First-principles data

## cesium tantalate [Pm-3m]
DFT-r2SCAN results
computed band gap: 2.2 eV

## PtFe5 [Cmmm]
PBEsol+DMFT results
largest lasting moment of a d shell in the paramagnet: 2.125 μB
largest instantaneous moment of a d shell: 2.542 μB

## In2Ba3O6 [I4/mmm], [110], [001] shear strain component = +3%
PET-MAD-S 1.6 (machine-learned potential) results
lowest optical phonon at the zone centre (negative if imaginary): 62.46 cm⁻¹

## lanthanum vanadate [P4/nbm], at a pressure of 3 GPa
DFT-PBEsol results
lowest optical phonon at the zone centre (negative if imaginary): 91.36 cm⁻¹
mean electronic relative permittivity: 5.184
long-wavelength refractive index (mean over directions): 2.277
birefringence (extraordinary less ordinary index): 0.103

## WHfSi [Fmmm]
DFT-PBEsol results
longitudinal speed of sound in a polycrystal: 5.192 km/s
transverse speed of sound in a polycrystal: 2.946 km/s
elastic Debye temperature: 388.4 K

## Pb3Mg2BaS6 [C2/m]
DFT-PBEsol results
bulk modulus: 57 GPa

## PtCu3Ag2 [P-3m1]
DFT (LDA) results
formation energy: 0.0 eV per atom

## SrGa2S4 [I422]
AM05 results
remark: doubtful: it includes the strain energy of another functional's geometry
formation energy: -1.1 eV per atom

## Al3In3As2Sb4 [P3m1]
DFT-PBEsol results
shear modulus (Hill average): 25.36 GPa
Young's modulus (Hill average): 65.33 GPa
elastic constant C11: 88.35 GPa
elastic constant C12: 34.61 GPa
elastic constant C13: 29.29 GPa
elastic constant C33: 99.34 GPa

## ordered In0.5Ga0.5N [R3m], +1% equibiaxial strain in (0001)
DFT-HSE06 results
computed smallest direct gap: 1.223 eV
observed: In0.5Ga0.5N (alloy, wurtzite, P63mc): band gap 1.75 eV (film, 295 K, optical absorption)

## MoPAs [Cmc21], -2.25% equibiaxial strain in (001)
DFT-HSE06 results
volume: 15 Å³ per atom

## Lu2WO6 [I-42m]
B1WC results
computed band gap: 5.5 eV

## NdCsO2 [R-3m], at a pressure of 2 GPa
DFT-PBEsol results
largest spin moment on one atom: 2.875 μB

## LiScNiSi [F-43m]
DFT-r2SCAN results
electron effective mass: 0.84 electron masses

## anatase (titanium dioxide)
DFT-PBEsol results
static dielectric constant: 51
observed: static permittivity 31 (anatase, average over directions)

## Cd2KCsSPo2 [Cm], +1.2% equibiaxial strain in (001)
DFT-HSE06 results
lattice constant a: 15.12 Å
lattice constant b: 4.780 Å
lattice constant c: 8.828 Å
density: 5.225 g/cm³
mean distance to the nearest neighbour: 2.875 Å
shortest distance from S to its first shell of neighbours: 2.513 Å

## ordered Sn0.3Si0.7 [I-4m2], -1.5% biaxial strain in (001), no Poisson relaxation
MS1 results
density of states within about 0.2 eV of the Fermi level: 0.100 states/eV per atom
energy relative to the unstrained cell: 6.744 meV/atom
mean in-plane stress, positive in tension: -2.942 GPa

## InCu2Zr [Fm-3m]
DFT-r2SCAN results
lowest optical phonon at the zone centre (negative if imaginary): 130.4 cm⁻¹

## w-boron nitride
PET-OMat-S (machine-learned potential) results
mean lattice thermal conductivity at 300 K: 631.9 W/(m K)
lattice thermal conductivity across the c axis at 300 K: 653.5 W/(m K)
lattice thermal conductivity along the c axis at 300 K: 588.6 W/(m K)
mean lattice thermal conductivity at 300 K with a single isotope of each element: 1182 W/(m K)
observed: BN (cubic, F-43m): thermal conductivity 740 W/(m K) (296 K); BN (hexagonal, P63/mmc): thermal conductivity 400 W/(m K) (in the basal plane), thermal conductivity 1.7 W/(m K) (polycrystal, along c, 298 K, pyrolytic BN, textured)

## InSeI [C2/m]
BEEF-vdW results
volume: 41 Å³ per atom
observed: InSeI (I41/a): volume 36.45 Å³/atom (diffraction)

## RhSrLiF6 [P312]
r2SCAN+SOC results
remark: doubtful
electron effective mass: 5.88 electron masses

## GaAg2ScS4 [I-4]
MACE-MPA-0 (machine-learned potential) results
shear modulus (Hill average): 13.40 GPa
Young's modulus (Hill average): 37.07 GPa
elastic constant C11: 60.04 GPa
elastic constant C12: 49.22 GPa
elastic constant C13: 47.44 GPa
elastic constant C33: 66.51 GPa

## B19 PtTi [Pmma], +1% equibiaxial strain in (001)
DFT-r2SCAN results
density of states within about 0.2 eV of the Fermi level: 0.896 states/eV per atom
mean Fermi velocity: 3.546 10⁵ m/s
energy relative to the unstrained cell: 3.827 meV/atom
mean in-plane stress, positive in tension: 3.812 GPa

## CrMgO2 [P4/mmm]
DFT-HSE06 results
remark: not the ground state; doubtful: it relaxed to a cell whose proportions differ from the given one's by over 8%
magnetic moment: 1.0 μB per atom

## Ga7MgSr2 [C222]
HSE12s results
computed band gap: 0.0 eV

## In2Ga3P3Bi2 [R3m]
DFT-HSE06 results
formation energy: -0.1 eV per atom

## Au4Cr [C2/m], +4.5% biaxial strain in (001), no Poisson relaxation
vdW-DF-C09 results
density of states within about 0.4 eV of the Fermi level: 0.454 states/eV per atom
largest spin moment on one atom: 3.721 μB
observed: unstrained Au4Cr (Au4X structure, I4/m): ordered moment 3.2 μB (for Cr, literature magnetic measurement)

## stannite CdCu2SiTe4, +3% equibiaxial strain in (110)
DFT-r2SCAN results
energy relative to the unstrained cell: 15.05 meV/atom
mean in-plane stress, positive in tension: 2.787 GPa

## AlTi3N4 [Pm-3m]
DFT-r2SCAN results
computed band gap: 0.0 eV

## Pb2CaBr2Cl4 [Cm]
rVV10 results
transverse speed of sound in a polycrystal: 1.351 km/s
elastic Debye temperature: 143.1 K

## ordered Cd0.6Hg0.4S [R3m], [0001] axis strained uniaxially by -1%
PBEsol+D3 results
volume: 24 Å³ per atom

## Ga3AlS2Se4 [Cm]
DFT-PBEsol results
hole mass (harmonic mean over directions): 0.393 m_e
shear modulus (Hill average): 11.46 GPa
Young's modulus (Hill average): 30.15 GPa
highest zone-centre vibration of the computed cell: 470.8 cm⁻¹
energy of mixing from Ga2SSe2 and Al2SSe2 in the I41md structure: 1.593 meV/atom
Poisson's ratio (Hill average): 0.316